Simulation summary

Calculations on hP12-WB2 (at 8 GPa) with PET-MAD-S 1.6 (machine-learned potential) yield a volume of 8.9 Å³ per atom. When WB2 (P63/mmc) at ambient pressure is measured, the volume is 8.91 Å³/atom (diffraction).
With MACE-MPA-0 (machine-learned potential), we obtain for rhombohedral ZrSn3S8 in R-3m, No. 166 a volume of 24.2 Å³ per atom.
With DFT-PBEsol, we obtain for tetragonal La2MnTiO6 in P4/mmm, No. 123 a formation energy of -3.03 eV per atom.
With DFT-r2SCAN, we obtain for hexagonal NaBeSb in P63/mmc, No. 194 ((0001) plane strained biaxially by -2.4%, remaining dimensions unchanged) a lowest optical phonon at the zone centre (negative if imaginary) of 52.04 cm⁻¹.
With rVV10+SOC, we obtain for trigonal In2Al4N3Sb3 in P3m1, No. 156 (at 4 GPa) a volume of 18.6 Å³ per atom.
With DFT-PBEsol, we obtain for rutile MgF2 in P42/mnm (-0.5% biaxial strain in the (001) plane) a lattice constant a of 4.602 Å, a lattice constant c of 3.065 Å, a density of 3.187 g/cm³, a mean distance to the nearest neighbour of 1.974 Å, a shortest distance from F to its first shell of neighbours of 1.974 Å and a longest distance from F to its first shell of neighbours of 1.997 Å. When unstrained MgF2 (rutile, P42/mnm) is measured, a = 4.64, c = 3.06 Å. When unstrained MgF2 (sellaite, P42/mnm) is measured, the density is 3.14 g/cm³.
With DFT-r2SCAN, we obtain for MgHfO3 in P4mm (remark: doubtful) a formation energy of -3.07 eV per atom.
With DFT-PBE, we obtain for monoclinic BaMoP2O8 in C2/m, No. 12 (ε_biax = -0.8% in the (001) plane) a net magnetic moment of 0.17 μB per atom.
With DFT-PBEsol, we obtain for KZn2BO3Cl2 in R32 a lattice constant a of 4.955 Å, a lattice constant c of 25.81 Å, a density of 2.720 g/cm³, a mean distance to the nearest neighbour of 1.893 Å, a shortest distance from O to its first shell of neighbours of 1.377 Å and a longest distance from O to its first shell of neighbours of 1.377 Å. When it is measured, a = 4.962, c = 26.386 Å (293 K, X-ray diffraction).
With CHGNet 0.3.0 (machine-learned potential), we obtain for cubic MgZr3 in Pm-3m, No. 221 a bulk modulus of 76 GPa.
Calculations on orthorhombic WMo3S8 in Imm2, No. 44 ((010) plane strained biaxially by +3%, remaining dimensions unchanged) with PBE+D3(BJ) yield a hole mass (harmonic mean over directions) of 0.625 m_e, an energy relative to the unstrained cell of 25.89 meV/atom and a mean in-plane stress, positive in tension of 7.766 GPa.
With DFT-PBE, we obtain for zinc-blende BeO a volume of 7.0 Å³ per atom. Measurements on BeO (P63mc) find a volume of 6.90 Å³/atom (diffraction).